First-principles data

PtNiAl2 (I-4m2, #119)
functional: DFT (r2SCAN)
mass density: 9.682 g/cc
mean nearest-neighbor separation: 2.555 Å
lattice parameter along the a axis: 3.614 Å
c lattice constant: 8.082 Å
shortest Pt–X distance (X any atom): 2.555 Å

ZrSn4S4Se6 (P3m1, #156)
functional: HSE12
calculated band gap: 1.43 eV

AuAsSe4 (C2/c, #15)
functional: hybrid DFT (HSE06)
volume per atom: 28.7 Å³/atom

Cr6IrRh (Pm-3, #200), biaxially strained by -2% in the (001) plane
functional: DFT (r2SCAN)
mean density of states in a window of roughly ±0.2 eV centred on EF: 1.405 states/eV per atom
mean in-plane stress σ∥ (positive = tensile): -11.19 GPa

ZnBr2, sheet
functional: DFT (PBEsol)
conduction band minimum below the vacuum level: 3.47 eV

C20H18 (C2, #5), biaxially strained by +2.4% in the (001) plane
functional: HSE06+D3
volume per atom: 9.1 Å³/atom
expt.: unstrained C20H18 (C2): volume = 9.16 Å³/atom (130 K, diffraction)

ordered Sn0.25Ge0.75O2 (C2/m, #12), [100] axis strained by +2%, remaining dimensions unchanged
functional: HSE06@PBE
calculated band gap: 2.92 eV

NiTiO3 (R3, #146)
functional: DFT (r2SCAN)
hole effective mass (harmonic mean over directions): 2.310 m_e
largest local spin magnetic moment μ_spin: 1.637 μB
expt.: NiTiO3 (R-3): ordered moment = 2.3 μB (for Ni, neutron diffraction)

AgNi2VS4 (P-42m), +2% biaxial strain in the (001) plane
functional: DFT (PBEsol)
remark: doubtful: the average over energy may be far from the value at the Fermi level itself, and can even change the other way
mean density of states in a window of roughly ±0.2 eV centred on EF: 0.794 states/eV per atom

GaIn5N3Sb3 (Pmm2, #25)
functional: SevenNet-l3i5 (machine-learned potential)
remark: doubtful: it relaxed to a cell whose proportions differ from the given one's by over 8%
modulus of rigidity (Hill average): 10.05 GPa
Hill Young's modulus EH: 28.43 GPa
νH: 0.415
longitudinal sound speed in the polycrystalline material: 3.269 km/s
S-wave velocity of the polycrystalline material: 1.247 km/s
Debye characteristic temperature from elastic data: 149.2 K

TiMoCN (R3m)
functional: MS-PBEl
mean density of states in a window of roughly ±0.2 eV centred on EF: 0.369 states/eV per atom
average Fermi velocity: 5.497 10⁵ m/s

ZrV2NiSi2 (R-3m, #166)
functional: SevenNet-l3i5 (machine-learned potential)
remark: doubtful: it relaxed to a cell whose proportions differ from the given one's by over 8%
stiffness matrix element C11: 93.26 GPa
stiffness matrix element C12: 120.1 GPa
stiffness matrix element C13: 117.6 GPa
stiffness matrix element C33: 174.2 GPa
stiffness matrix element C44: 86.44 GPa

Co3Ni4 (R3, #146)
functional: MEAM (force field)
lowest zone-center optical phonon frequency (negative if imaginary): 189.6 cm-1

TaWSSe3 (P-3m1, #164), external pressure of 4 GPa
functional: r²SCAN+D3(BJ)
volumetric strain: -6.573 %

CaPb2Te3 (Immm, #71)
functional: PET-MAD-S 1.6 (machine-learned potential)
volume per atom: 34.2 Å³/atom

CsCl-type CsBr, -2.4% (110) biaxial strain, out-of-plane dimension fixed
functional: DFT (PBEsol)
electron effective mass: 0.30 m_e